AM05 gives ordered Hf0.5Zr0.5O2 (P-4m2) a formation energy per atom of -3.53 eV per atom.

HSE06 hybrid DFT predicts that Hg3Zn3S5Se (P3m1) (-1% biaxial strain in the (0001) plane) has a calculated minimum vertical band gap of 0.520 eV.

DFT (PBE) gives VSe (P63/mmc) (remark: not the ground state; doubtful) an average nearest-neighbor distance of 2.610 Å, a unit cell dimension c of 5.815 Å and an average distance from the V site to its 8 nearest neighbors of 2.685 Å. In experiments on it, a = 3.58, c = 5.977 Å (NiAs type).

SevenNet-l3i5 (machine-learned potential) gives W2RbO6 (Fm-3m) a volume per atom of 13.8 Å³ per atom.

LDA+U predicts that W2NiLi2O8 (P-1) ((010) biaxial strain, ε = -1%) has a net magnetization of 0.15 μB per atom.

PBE+D3(BJ) gives GeSSe (P3m1) a Hill-averaged shear modulus G_H of 21.13 GPa, an E_VRH of 53.67 GPa, an elastic constant C12 of 44.15 GPa, an elastic constant C13 of 17.16 GPa, an elastic constant C33 of 32.60 GPa and an elastic constant C44 of 11.01 GPa.

r2SCAN meta-GGA predicts that Ti3NbHf2C6 (C2/m) has a volume per atom of 11.1 Å³ per atom.

DFT (PBE) gives SnHfCd4O8 (P2/m) ((010) biaxial strain, ε = +1%) a longest Cd–neighbour distance in the first coordination sphere of 2.739 Å and a lattice strain perpendicular to the (010) planes of -0.602 %.

PET-OMat-S (machine-learned potential) gives Bi2Cd2Se5 (P-3m1) (remark: doubtful: it includes the strain energy of another functional's geometry) a formation energy per atom of -0.42 eV per atom.

rev-vdW-DF2 predicts that ScGe2SbTe5 (P3m1) has an average electron effective mass of 0.38 m_e.

DFT-LDA predicts that TlMg2Li (Fm-3m) has an electronic density of states near the Fermi level (within about 0.2 eV) of 0.288 states/eV per atom and an avg. Fermi velocity v_F of 7.167 10⁵ m/s.

DFT (PBEsol) gives K2BaS2 (P-3m1) (uniaxially strained by +0.5% along [11-20]) a cell parameter a of 4.808 Å, a unit cell dimension c of 7.900 Å, a density ρ of 2.928 g/cc, an average nearest-neighbor distance of 3.074 Å, a shortest S nearest-neighbour distance of 3.032 Å and a longest S–neighbour distance in the first coordination sphere of 3.309 Å.

DFT (PBEsol) gives Ni2AuCoSi4 (Pm) (-3% (001) biaxial strain, out-of-plane dimension fixed) an average nearest-neighbor distance of 2.257 Å, a shortest Au nearest-neighbour distance of 2.369 Å and a longest Au–neighbour distance in the first coordination sphere of 2.720 Å.

DFT (PBEsol) gives Bi2O2Se (I4/mmm) ((001) biaxial strain, ε = +1.6%) a cell parameter a of 3.936 Å, a unit cell dimension c of 12.00 Å, a density ρ of 9.445 g/cc, an average nearest-neighbor distance of 2.520 Å, a shortest Bi nearest-neighbour distance of 2.327 Å and a longest Bi–neighbour distance in the first coordination sphere of 2.327 Å. Experimentally, unstrained Bi2O2Se (tetragonal layered, I4/mmm) has a = 3.88, c = 12.16 Å.

PET-MAD-S 1.6 (machine-learned potential) predicts that rutile SnO2 (P42/mnm) (+2.4% shear strain between [100] and [001]) (remark: without LO-TO splitting) has a top zone-centre optical mode of 760 cm-1. As measured, unstrained SnO2 (P42/mnm) has a highest zone-centre phonon of 781 cm⁻¹ (Raman).

PW91 predicts that NbBiLi2O6 (R-3) ((0001) biaxial strain, ε = +1%) has a volume per atom of 11.7 Å³ per atom.